* CoIrNi<sub>2</sub>Si<sub>4</sub> (space group Pm): GFN1-xTB (tight binding) (remark: doubtful: it relaxed to a cell whose proportions differ from the given one's by over 8%) V/N 13.8 Å³ per atom
* TiO<sub>2</sub> (space group P3<sub>2</sub>21), -0.8% biaxial strain parallel to (0001): Buckingham (force field) V/N 21.3 Å³ per atom [lab value: unstrained TiO2 (P42/mnm): volume 10.41 Å³/atom (diffraction)]
* W8CoCuSi2 (space group P422): SevenNet-0 (machine-learned potential) minimum optical phonon frequency ω<sub>min</sub> at the Γ point (imaginary modes negative) 64.25 cm^-1
* TaP (space group P-6m2), -1.2% biaxial strain parallel to (0001): DFT-r2SCAN V/N 15.6 Å³ per atom
* AgPd<sub>2</sub>CrO<sub>4</sub> (space group C2/c): PBE+U V/N 13.4 Å³ per atom
* Mo<sub>3</sub>CrN<sub>4</sub> (space group P-6m2), P3m1 chemical order, 6% hetero-pairs: DFT-PBEsol E<sub>f</sub> -0.60 eV atom⁻¹
* CuZnSSe (space group P3m1), -2% biaxial strain parallel to (10-10): DFT-PBE D(E) averaged from about 0.2 eV below to about 0.2 eV above E<sub>F</sub> 0.472 states/eV per atom, ⟨v<sub>F</sub>⟩ 3.970 10⁵ m/s, energy difference ΔE with respect to the unstrained lattice 5.433 meV per atom, mean biaxial stress (tension positive) -2.015 GPa
* Cu2Ag5In3 (space group Pm), +3% biaxial strain in the (001) plane, other dimensions held: DFT-r2SCAN D(E) averaged from about 0.2 eV below to about 0.2 eV above E<sub>F</sub> 0.324 states/eV per atom
* HfTiSe<sub>4</sub> (space group I-4m2): DFT-r2SCAN (remark: doubtful: it includes the strain energy of another functional's geometry) E<sub>f</sub> -1.23 eV atom⁻¹
* HfTiSi<sub>4</sub> (space group Amm2), -3% biaxial strain parallel to (001): PW91 computed bandgap 0.00 eV
* ZrWC (space group P3m1), -2.25% biaxial strain parallel to (11-20): DFT-PBE computed bandgap 0.00 eV
* Au<sub>4</sub>N<sub>3</sub>Cl<sub>3</sub> (space group C2): DFT-PBEsol length of lattice vector a 11.88 Å, cell length b 5.601 Å, c lattice constant 6.858 Å, ρ<sub>calc</sub> 8.318 g cm⁻³, mean nearest-neighbour distance 2.121 Å, angle β between the conventional lattice vectors a and c 125.0 deg
* Hf5CN4 (space group R-3m), -0.75% biaxial strain in the (0001) plane: SevenNet-0 (machine-learned potential) V/N 11.8 Å³ per atom
* Mo<sub>3</sub>Ni<sub>3</sub>Ge<sub>2</sub>Si (space group P-6): PET-OMat-S (machine-learned potential) V/N 13.4 Å³ per atom
* CuPt-ordered In<sub>2</sub>PAs (space group R3m), uniaxial [0001] strain of +1%: GFN1-xTB (tight binding) V/N 27.3 Å³ per atom
* FeCo<sub>2</sub>CSn (space group P4/mmm): DFT (LDA) D(E) averaged from about 0.2 eV below to about 0.2 eV above E<sub>F</sub> 0.854 states/eV per atom, max. atomic spin moment m<sub>s</sub> 0.000 μB